Calculated properties

Pd₂AgZn in P4/mmm | MACE-MPA-0 (machine-learned potential) (remark: without LO-TO splitting) | maximum zone-center phonon frequency (no LO-TO splitting) 181 cm⁻¹
ordered MgSbS₂Br₀.₅Cl₀.₅ in Cm | MACE-MPA-0 (machine-learned potential) | formation energy from the elements -0.98 eV per atom
SnC in P3m1, +1.6% (0001) biaxial strain | r²SCAN (remark: without LO-TO splitting) | maximum zone-center phonon frequency (no LO-TO splitting) 652 cm⁻¹
ordered MgAl₀.₅Ga₁.₅O₄ in R-3m, sheared by +3% between the [11-20] and [1-100] axes | r²SCAN (remark: without LO-TO splitting) | maximum zone-center phonon frequency (no LO-TO splitting) 718 cm⁻¹
CoSnSi in F-43m | r²SCAN | theoretical band-gap energy 0.00 eV
Ga₃Al₂N₂P₃ in R3m | r2SCAN+D4 | theoretical band-gap energy 0.00 eV
LiKHgTe in F-43m | r²SCAN | electron effective mass 0.32 m₀
Mg4Sn3GeAs8 in P1 | GGA-PBEsol | lowest zone-center optical phonon frequency (negative if imaginary) 42.70 cm⁻¹
Sc₂AuZnSi₂ in P-6m2 | AM05+U+SOC | average DOS within approximately ±0.2 eV of the Fermi level 0.548 states/eV per atom
Na₂PtIBr₅ in P1 | PET-MAD-S 1.6+D3(BJ) (machine-learned potential) | bulk modulus 18 GPa
ordered In₀.₈Ga₀.₂As in Imm2 | r²SCAN | lowest zone-center optical phonon frequency (negative if imaginary) 47.68 cm⁻¹
Ba2CrNbS4O2 in I4/mmm | GGA-PBEsol (remark: not the ground state) | theoretical band-gap energy 0.00 eV
HfPd in P2₁/m | optB86b-vdW (remark: doubtful: it includes the strain energy of another functional's geometry) | formation energy from the elements -0.68 eV per atom; vs lab value: HfPd (Cmcm): formation enthalpy = -134.8 kJ/mol (high-temperature mixing calorimetry at 1400 K)
V₃AgCu in I4mm | HSE (remark: doubtful: it includes the strain energy of another functional's geometry) | formation energy from the elements 0.13 eV per atom
B2 RuAl | GGA-PBEsol | average DOS within approximately ±0.4 eV of the Fermi level 0.764 states/eV per atom | Voigt–Reuss–Hill shear modulus 116.1 GPa | isotropic Young's modulus in the Voigt–Reuss–Hill (VRH) scheme 296.4 GPa | elastic stiffness c11 342.4 GPa | elastic stiffness c12 159.8 GPa | elastic stiffness c44 136.4 GPa; vs lab value: shear modulus = 106 GPa (polycrystal, experimental column of Table 8), Young's modulus = 267 GPa (B2)
Ba₂SrCu₃O₆ in C2/m | PET-OMAD-S (machine-learned potential) | volume 14.2 A^3/atom